First-principles data

Formula	Symmetry	System	Functional	Remark	Result	expt.
β-mercury sulfide	F4̄3m	Bi incorporated on the S sublattice, 1 in 16	hybrid DFT (HSE06)	-	calculated max. energy gap near EF 0.284 eV; calculated highest occupied to lowest unoccupied eigenvalue gap 0.000 eV	HgS (F-43m): optical gap = 0.54 eV (film, absorption edge from transmission and reflection)
silica	Ibam	Ir incorporated on the Si sublattice (site 1 of 2), 1 in 12	DFT (r2SCAN)	doubtful	calculated max. energy gap near EF 1.395 eV	undoped SiO2 (amorphous, fused silica): band gap = 9.0 eV (298 K)
C₂CoLa	Cc	-	hybrid DFT (HSE06)	-	calculated max. energy gap near EF 0.362 eV; calculated highest occupied to lowest unoccupied eigenvalue gap 0.362 eV	-
CaINSr	R3m	Sc incorporated on the Ca sublattice, 1 in 7	DFT (r2SCAN)	-	calculated max. energy gap near EF 2.398 eV; calculated highest occupied to lowest unoccupied eigenvalue gap 0.000 eV	-